Calculated properties

orthorhombic Co2Ge (space group Pnma, no. 62) by DFT (PBEsol) -> net spin moment 0.3 Bohr magnetons per atom
monoclinic Cd5Hg5S2Se8 (space group Cm, no. 8) by PET-MAD-S 1.6 (machine-learned potential) -> isotropic shear modulus μ (Hill approximation) 13.64 GPa, aggregate Young's modulus Y (VRH) 37.41 GPa
D023 ZrAl3 (space group I4/mmm, no. 139) by PET-MAD-S 1.6 (machine-learned potential) -> volume 17 Å³/atom; vs expt.: volume = 17.28 Å³/atom (diffraction)
Ni4Al3Sn (space group Im-3m) by PET-OMat-S (machine-learned potential) -> polycrystalline longitudinal sound velocity 5.704 km/s, vt (polycrystal) 2.886 km/s, θD from the mean sound velocity 409.8 K
ε-CoSi by SevenNet-l3i5 (machine-learned potential) -> lowest ω_opt(Γ) (< 0 if imaginary) 175.3 cm⁻¹
MoGeO4 (space group Cmmm) by SevenNet-0 (machine-learned potential) (remark: doubtful: it relaxed to a cell whose proportions differ from the given one's by over 8%) -> lowest ω_opt(Γ) (< 0 if imaginary) 113.5 cm⁻¹
hieratite (K2SiF6), uniaxially strained by +1.6% along [001], zero transverse strain by DFT (PBE) -> lowest ω_opt(Γ) (< 0 if imaginary) 24.13 cm⁻¹, mean high-frequency relative permittivity 1.843, mean long-wavelength refractive index 1.358, extraordinary minus ordinary refractive index 0.001; vs expt.: unstrained K2SiF6 (hieratite, cubic, Fm-3m): refractive index = 1.339 (at 589 nm)
trigonal KAlMo2O8 (space group P-3m1, no. 164) by DFT (PBEsol) -> volume 16 Å³/atom
cubic FeCuIr4Se8 (space group F-43m, no. 216), uniaxial strain ε = +0.5% along [001] by DFT (PBE) (remark: not the ground state) -> density ρ 8.821 g/cm³, average distance from each atom to its closest neighbor 2.467 Å, shortest Se–neighbor distance in the first coordination shell 2.446 Å, d_max from Se to its first coordination shell 2.526 Å, strain averaged over the two transverse directions -0.154 %
ZrWO5 (space group I4mm) by DFT (PBEsol) -> volume 19 Å³/atom
4H-SiC by GW (G0W0 from PBE) -> calculated energy gap 3.1 eV; vs expt.: band gap = 3.26 eV (4H, 300 K)
tetragonal WSi2 (space group I4/mmm, no. 139), biaxial ε∥ = -2.25%, (100) plane by r2SCAN meta-GGA -> average DOS within approximately ±0.2 eV of the Fermi level 0.079 states/eV per atom, E(ε) − E(0) 24.83 meV/atom, average in-plane stress (tensile positive) -13.51 GPa
cubic HfSiO4 (space group F-43m, no. 216) by DFT (PBEsol) -> density ρ 3.252 g/cm³, average distance from each atom to its closest neighbor 1.676 Å, unit-cell edge length a 8.206 Å, ⟨d⟩ from the Hf site to its 4 NNs 1.928 Å; vs expt.: HfSiO4 (hafnon, I41/amd): density = 6.976 g/cm³ (X-ray)
rhombohedral ZrAgTeSe (space group R3m, no. 160), P = 8 GPa by PET-OMAD-S (machine-learned potential) -> volume 21 Å³/atom
trigonal CoCuIn (space group P3m1, no. 156) by DFT (PBE) -> heat of formation 0.2 eV/atom
trigonal Co3PdCu2 (space group P3m1, no. 156) by DFT (PBE) -> heat of formation 0.1 eV/atom